Simulation summary

- TiSeTe, nanosheet: revPBE electronic density of states near the Fermi level (within about 0.2 eV) 0.410 states/eV per atom
- VMnB4 (Pmmm), +2.4% biaxial strain in the (100) plane: LDA electronic density of states near the Fermi level (within about 0.2 eV) 0.483 states/eV per atom, spin polarization near the Fermi level 8.26 %, highest spin magnetic moment among all atomic sites 1.582 Bohr magnetons
- Hf4CN2 (I-4m2, No. 119): LAK electronic density of states near the Fermi level (within about 0.2 eV) 0.512 states/eV per atom
- Cs2AgAsCl6 (P4/mmm, No. 123): PBEsol electronic density of states near the Fermi level (within about 0.2 eV) 0.124 states/eV per atom, isotropic shear modulus μ (Hill approximation) 15.00 GPa, Young's modulus E in the Hill approximation 38.54 GPa, elastic constant C11 72.24 GPa, elastic constant C12 22.68 GPa, elastic constant C13 14.64 GPa
- BaMnSb2 (I4/mmm, No. 139): SCAN (remark: not the ground state) electronic density of states near the Fermi level (within about 0.2 eV) 0.473 states/eV per atom, spin polarization near the Fermi level -45.78 %, highest spin magnetic moment among all atomic sites 4.260 Bohr magnetons [measured: ordered moment 3.95 μB (for Mn, at 4 K, by neutron diffraction, on a single crystal)]
- BiIn3PAs3 (Amm2): LDA electronic density of states near the Fermi level (within about 0.2 eV) 0.250 states/eV per atom
- CaCu5-type YCu5, biaxially strained by -1.5% in the (0001) plane, cell otherwise fixed: revTPSS (remark: doubtful: the average over energy may be far from the value at the Fermi level itself, and can even change the other way) electronic density of states near the Fermi level (within about 0.2 eV) 0.546 states/eV per atom
- hafnium ditelluride (HfTe2) (P-3m1, No. 164): LDA (VWN) electronic density of states near the Fermi level (within about 0.2 eV) 0.310 states/eV per atom, mean Fermi speed 5.219 10⁵ m/s
- MnNiSe2 (R-3m, No. 166): PBE+SOC (remark: doubtful) electronic density of states near the Fermi level (within about 0.2 eV) 0.302 states/eV per atom, mean Fermi speed 4.326 10⁵ m/s, highest spin magnetic moment among all atomic sites 3.859 Bohr magnetons
- B3NAsSb (P3m1, No. 156): PBEsol electronic density of states near the Fermi level (within about 0.2 eV) 0.136 states/eV per atom
- Ge2Ga2Te5 (P-3m1, No. 164), (0001) biaxial strain, ε = -2%: LDA (remark: doubtful) electronic density of states near the Fermi level (within about 0.2 eV) 0.419 states/eV per atom, energy difference ΔE with respect to the unstrained lattice 6.397 meV per atom
- Fe3SnGe (R3m, No. 160): optB86b-vdW electronic density of states near the Fermi level (within about 0.2 eV) 0.609 states/eV per atom, spin polarization near the Fermi level 8.09 %, highest spin magnetic moment among all atomic sites 2.077 Bohr magnetons
- HfZrMoN3 (I4mm): PBEsol (remark: doubtful) electronic density of states near the Fermi level (within about 0.2 eV) 0.406 states/eV per atom
- NbSSe, nanosheet, uniaxially strained in-plane by +4.5%, normal to a shortest lattice vector, remaining dimensions unchanged: r²SCAN electronic density of states near the Fermi level (within about 0.2 eV) 0.933 states/eV per atom
- hcp Ru (P63/mmc), -0.8% biaxial strain in the (10-10) plane: RPBE electronic density of states near the Fermi level (within about 0.2 eV) 0.808 states/eV per atom, mean Fermi speed 6.747 10⁵ m/s
- In2TeS (R-3m), at 1.5 GPa: PBE electronic density of states near the Fermi level (within about 0.2 eV) 0.502 states/eV per atom, mean Fermi speed 7.050 10⁵ m/s
- PbSiCSn (R3m), on the lattice of GeSiCSn: r2SCAN+rVV10 electronic density of states near the Fermi level (within about 0.2 eV) 0.288 states/eV per atom
- silicon carbide (SiC) (R3m, No. 160), under 9 GPa: PBEsol electronic density of states near the Fermi level (within about 0.2 eV) 0.151 states/eV per atom
- silver indium sulfide (AgInS2) (R-3m, No. 166), lattice fixed to that of AgBiS2: PBE (remark: doubtful) electronic density of states near the Fermi level (within about 0.2 eV) 0.095 states/eV per atom
- LiAu3 (I4/mmm, No. 139), (001) biaxial strain, ε = +0.75%: PBE electronic density of states near the Fermi level (within about 0.2 eV) 0.249 states/eV per atom, mean Fermi speed 10.54 10⁵ m/s, energy difference ΔE with respect to the unstrained lattice 0.691 meV per atom, average in-plane normal stress (+ tensile, − compressive) 0.901 GPa
- CuAl4 (Ccce, No. 68): RPBE electronic density of states near the Fermi level (within about 0.2 eV) 0.328 states/eV per atom
- TaWMoN3 (P3m1, No. 156): PBEsol electronic density of states near the Fermi level (within about 0.2 eV) 0.473 states/eV per atom, unscreened plasma energy averaged over polarisation directions 5.564 eV, in-plane Drude plasma frequency 5.820 eV, c-axis Drude plasma frequency 5.012 eV, product of resistivity and electron mean free path, averaged over directions 8.396 10⁻¹⁶ Ω m², basal-plane ρλ 7.718 10⁻¹⁶ Ω m²
- AgCu2Au (P3m1, No. 156), biaxially strained by +2.4% in the (10-10) plane, cell otherwise fixed: revPBE electronic density of states near the Fermi level (within about 0.2 eV) 0.309 states/eV per atom, mean Fermi speed 10.98 10⁵ m/s, average in-plane normal stress (+ tensile, − compressive) 4.734 GPa
- RbSbP2 (Fd-3m): PBE electronic density of states near the Fermi level (within about 0.2 eV) 0.960 states/eV per atom
- Hf5Al2C3 (R-3m), -3.6% biaxial strain in the (0001) plane, other dimensions held: PBEsol (remark: doubtful) electronic density of states near the Fermi level (within about 0.2 eV) 0.274 states/eV per atom
- CaCu5-type lanthanum pentanickel, (0001) biaxial strain, ε = -0.8%: PBE electronic density of states near the Fermi level (within about 0.2 eV) 0.950 states/eV per atom, spin polarization near the Fermi level -29.84 %, highest spin magnetic moment among all atomic sites 0.325 Bohr magnetons
- Ir2GeSi2 (I4/mmm, No. 139): PBE electronic density of states near the Fermi level (within about 0.2 eV) 0.367 states/eV per atom
- HfMoCN (R3m): AM05 electronic density of states near the Fermi level (within about 0.2 eV) 0.364 states/eV per atom, mean Fermi speed 5.399 10⁵ m/s
- manganese gallium nitride (Mn3GaN) (Pm-3m, No. 221): PBEsol electronic density of states near the Fermi level (within about 0.2 eV) 0.667 states/eV per atom, spin polarization near the Fermi level -27.93 %, highest spin magnetic moment among all atomic sites 0.975 Bohr magnetons, unscreened plasma energy averaged over polarisation directions 3.575 eV, product of resistivity and electron mean free path, averaged over directions 11.03 10⁻¹⁶ Ω m² [measured: ordered moment 2.34 μB (cubic, for Mn, 4.2 K)]
- CoNi2Cu (C2/m), -2% biaxial strain in the (001) plane: LDA electronic density of states near the Fermi level (within about 0.2 eV) 1.086 states/eV per atom, mean Fermi speed 2.525 10⁵ m/s, spin polarization near the Fermi level -66.97 %, highest spin magnetic moment among all atomic sites 1.551 Bohr magnetons
- IrSnO4 (Cmmm), +3% biaxial strain in the (100) plane, other dimensions held: PBE electronic density of states near the Fermi level (within about 0.2 eV) 0.474 states/eV per atom, spin polarization near the Fermi level -12.73 %, highest spin magnetic moment among all atomic sites 0.357 Bohr magnetons, energy difference ΔE with respect to the unstrained lattice 32.27 meV per atom, average in-plane normal stress (+ tensile, − compressive) 13.67 GPa
- TaWSe2Te2 (P-6m2, No. 187), under 6 GPa: LDA electronic density of states near the Fermi level (within about 0.2 eV) 0.503 states/eV per atom